First-principles data

According to DFT-r2SCAN, Mg$_2$PdCu in P4/mmm, No. 123 has an electric field gradient V$_{zz}$ at Mg of -0.10 ×10²¹ V/m², a magnesium electric field gradient (EFG) asymmetry parameter of 0.00, a size of the Mg NMR quadrupolar coupling C$_Q$ of 0.465 MHz, a highest nuclear quadrupole resonance frequency of magnesium of 0.139 MHz, an electric field gradient V$_{zz}$ at Pd of 1.64 ×10²¹ V/m² and a palladium electric field gradient (EFG) asymmetry parameter of 0.00.
According to DFT-r2SCAN, Ti$_3$In$_3$Al$_2$ in P$\bar{6}$2m, No. 189 has an electric field gradient V$_{zz}$ at Ti of -5.95 ×10²¹ V/m², a titanium electric field gradient (EFG) asymmetry parameter of 0.31, a size of the Ti NMR quadrupolar coupling C$_Q$ of 35.5 MHz, a highest nuclear quadrupole resonance frequency of titanium of 7.53 MHz, an electric field gradient V$_{zz}$ at In of -7.93 ×10²¹ V/m² and an indium electric field gradient (EFG) asymmetry parameter of 0.20.
At the DFT-r2SCAN level, LaYIrO6 in P-31c shows an electric field gradient V$_{zz}$ at La of -2.47 ×10²¹ V/m², a lanthanum electric field gradient (EFG) asymmetry parameter of 0.02, a size of the La NMR quadrupolar coupling C$_Q$ of 12.3 MHz, a highest nuclear quadrupole resonance frequency of lanthanum of 2.63 MHz, an electric field gradient V$_{zz}$ at Y of 6.93 ×10²¹ V/m² and an yttrium electric field gradient (EFG) asymmetry parameter of 0.03.
At the r2SCAN+rVV10 level, RbCeCuSe3 in Cmcm shows an electric field gradient V$_{zz}$ at Rb of -1.52 ×10²¹ V/m², a rubidium electric field gradient (EFG) asymmetry parameter of 0.77, a size of the Rb NMR quadrupolar coupling C$_Q$ of 4.89 MHz, a highest nuclear quadrupole resonance frequency of rubidium of 2.67 MHz, an electric field gradient V$_{zz}$ at Cu of 0.26 ×10²¹ V/m² and a copper electric field gradient (EFG) asymmetry parameter of 0.33.
According to DFT-r2SCAN, MgHfGa$_6$ in P4/mmm, No. 123 has an electric field gradient V$_{zz}$ at Mg of -0.56 ×10²¹ V/m², a magnesium electric field gradient (EFG) asymmetry parameter of 0.00, a size of the Mg NMR quadrupolar coupling C$_Q$ of 2.69 MHz, a highest nuclear quadrupole resonance frequency of magnesium of 0.808 MHz, an electric field gradient V$_{zz}$ at Hf of 1.57 ×10²¹ V/m² and a hafnium electric field gradient (EFG) asymmetry parameter of 0.00.
At the DFT-r2SCAN level, SrSnO$_3$ in R$\bar{3}$c, No. 167 shows an electric field gradient V$_{zz}$ at Sr of 4.54 ×10²¹ V/m², a strontium electric field gradient (EFG) asymmetry parameter of 0.00, a size of the Sr NMR quadrupolar coupling C$_Q$ of 33.5 MHz, a highest nuclear quadrupole resonance frequency of strontium of 5.59 MHz, an electric field gradient V$_{zz}$ at Sn of 1.20 ×10²¹ V/m² and a tin electric field gradient (EFG) asymmetry parameter of 0.00. Measurements on SrSnO3 (Pnma) find a field gradient asymmetry of 0.73 (for Sr, by nuclear magnetic resonance) and a quadrupole coupling of 31.6 MHz (for Sr, for ⁸⁷Sr, by nuclear magnetic resonance).
At the DFT-r2SCAN level, Ag$_3$InS$_3$ in P2$_1$/c, No. 14 shows an electric field gradient V$_{zz}$ at In of 10.7 ×10²¹ V/m², an indium electric field gradient (EFG) asymmetry parameter of 0.46, a size of the In NMR quadrupolar coupling C$_Q$ of 200 MHz and a highest nuclear quadrupole resonance frequency of indium of 32.7 MHz.
According to DFT-r2SCAN, alunite (KAl$_3$(SO$_4$)$_2$(OH)$_6$) has an electric field gradient V$_{zz}$ at S of -2.23 ×10²¹ V/m², a sulfur electric field gradient (EFG) asymmetry parameter of 0.00, a size of the S NMR quadrupolar coupling C$_Q$ of 3.75 MHz and a highest nuclear quadrupole resonance frequency of sulfur of 1.87 MHz.
According to DFT-r2SCAN, CuSb$_3$(PO$_4$)$_6$ in R3, No. 146 has an electric field gradient V$_{zz}$ at Cu of -0.155 ×10²¹ V/m², a copper electric field gradient (EFG) asymmetry parameter of 0.00, a size of the Cu NMR quadrupolar coupling C$_Q$ of 0.827 MHz and a highest nuclear quadrupole resonance frequency of copper of 0.413 MHz.
At the DFT-r2SCAN level, W$_2$CrAl in Immm, No. 71 shows an electric field gradient V$_{zz}$ at W of 17.3 ×10²¹ V/m², a tungsten electric field gradient (EFG) asymmetry parameter of 0.23, an electric field gradient V$_{zz}$ at Cr of -4.41 ×10²¹ V/m², a chromium electric field gradient (EFG) asymmetry parameter of 0.12, a size of the Cr NMR quadrupolar coupling C$_Q$ of 16.0 MHz and a highest nuclear quadrupole resonance frequency of chromium of 8.02 MHz.
At the DFT-r2SCAN level, La$_3$MgZn$_4$ in R$\bar{3}$m, No. 166 shows an electric field gradient V$_{zz}$ at Mg of 0.62 ×10²¹ V/m², a magnesium electric field gradient (EFG) asymmetry parameter of 0.00, a size of the Mg NMR quadrupolar coupling C$_Q$ of 2.97 MHz and a highest nuclear quadrupole resonance frequency of magnesium of 0.890 MHz.
According to DFT-r2SCAN, La$_{21}$Mn$_8$Si$_7$C$_{12}$ in Fm$\bar{3}$m, No. 225 has an electric field gradient V$_{zz}$ at Mn of 2.51 ×10²¹ V/m², a manganese electric field gradient (EFG) asymmetry parameter of 0.00, a size of the Mn NMR quadrupolar coupling C$_Q$ of 20.0 MHz, a highest nuclear quadrupole resonance frequency of manganese of 6.01 MHz, an electric field gradient V$_{zz}$ at C of 1.22 ×10²¹ V/m² and a carbon electric field gradient (EFG) asymmetry parameter of 0.50.